Calculated properties

We ran optB88-vdW on Sc2Zn3Si in Fmmm (remark: doubtful: it includes the strain energy of another functional's geometry) and found that its formation enthalpy is -0.46 eV/atom. When MgPb5Se6 in R32 is calculated with DFT-r2SCAN, the formation enthalpy is -0.67 eV/atom. When Sr6CSeCl6 in P4/mmm is calculated with DFT-PBEsol, the formation enthalpy is -1.84 eV/atom. When Hf2VS5Te in P3m1 is calculated with DFT-r2SCAN (remark: doubtful: it includes the strain energy of another functional's geometry), the formation enthalpy is -1.35 eV/atom. When D022 VPt3 in I4/mmm (spins ferromagnetic) is calculated with DFT-r2SCAN (remark: doubtful: it includes the strain energy of another functional's geometry), the formation enthalpy is -0.51 eV/atom. Measurements on VPt3 (I4/mmm) find a formation enthalpy of -110 kJ/mol (direct synthesis calorimetry at 1473 K). When ZrSn4S4Se6 in P3m1 is calculated with rSCAN (remark: doubtful: it includes the strain energy of another functional's geometry), the formation enthalpy is -0.69 eV/atom. When CaTcF6 in P312 is calculated with WC, the formation enthalpy is -2.87 eV/atom. When PbSi7C2 in Imm2 is calculated with PET-OMat-S (machine-learned potential), the formation enthalpy is 0.33 eV/atom. When Hf2ReRh in P4/mmm is calculated with r2SCAN-L, the formation enthalpy is -0.74 eV/atom. We ran PET-OMat-S (machine-learned potential) on Ni6Ga2In in C2/m and found that its formation enthalpy is -0.15 eV/atom. We ran r2SCAN+D3(BJ) on Hf4Se5S3 in Pm (Pm ordering, 50% unlike pairs) and found that its formation enthalpy is -1.67 eV/atom. We ran DFT (LDA) on IrAg2CuAl4 in P3m1 (remark: doubtful: it includes the strain energy of another functional's geometry) and found that its formation enthalpy is -0.31 eV/atom. When TiTaNiAl5 in P4/mmm is calculated with DFT-HSE06 (remark: doubtful), the formation enthalpy is -0.31 eV/atom. When MoWRu2Co4 in Amm2 is calculated with DFT-PBEsol, the formation enthalpy is -0.07 eV/atom. We ran MS-PBEl on Mn5W4 in P-3m1 (remark: doubtful: it includes the strain energy of another functional's geometry) and found that its formation enthalpy is 0.14 eV/atom. When CaMn2O3 in Cmmm is calculated with DFT-PBEsol, the formation enthalpy is -1.87 eV/atom. When CaInBr3 in Pnma is calculated with DFT (LDA), the formation enthalpy is -1.82 eV/atom. When Ge3SeTe2 in Pmmn is calculated with BEEF-vdW, the formation enthalpy is -0.11 eV/atom. We ran OFR2 on CaHgAs in C2/m and found that its formation enthalpy is -0.72 eV/atom. When Sr3BiO6 in R-3 is calculated with DFT-r2SCAN, the formation enthalpy is -2.19 eV/atom. We ran PET-OMat-S (machine-learned potential) on Ni2Au4Cu3Sn3 in P3m1 and found that its formation enthalpy is 0.01 eV/atom. When Hg2PbS3 in P-3m1 is calculated with DFT-PBEsol, the formation enthalpy is -0.26 eV/atom. We ran DFT-PBEsol on orthorhombic CsPbBr3 in Pnma and found that its formation enthalpy is -1.43 eV/atom. We ran DFT-r2SCAN on Mg2GeSe4 in Fd-3m and found that its formation enthalpy is -0.87 eV/atom. When CaAg2 in P6/mmm is calculated with mBEEF, the formation enthalpy is -0.34 eV/atom. Measurements on CaAg2 (KHg2 type, Imma) find a formation enthalpy of -72.31 kJ/mol (solution calorimetry). When MgGeBi2 in P4/mmm is calculated with optB88-vdW, the formation enthalpy is 0.11 eV/atom. We ran DFT-r2SCAN on barium orthogermanate in I4/mmm and found that its formation enthalpy is -2.61 eV/atom. We ran PET-MAD-S 1.6 (machine-learned potential) on AgPd2Zn in Fm-3m (starting from the I4/mmm structure) and found that its formation enthalpy is -0.33 eV/atom. When Fe2CoB2 in Immm is calculated with SevenNet-0 (machine-learned potential), the formation enthalpy is -0.32 eV/atom. We ran DFT-HSE06 on ScTlTe2O8 in P-3m1 and found that its formation enthalpy is -1.42 eV/atom. When Nb6PdGa in Pm-3 is calculated with RPA@r2SCAN, the formation enthalpy is -0.19 eV/atom. We ran DFT-HSE06 on SnGe5Se3TeS2 in Cm (remark: doubtful: it includes the strain energy of another functional's geometry) and found that its formation enthalpy is -0.14 eV/atom.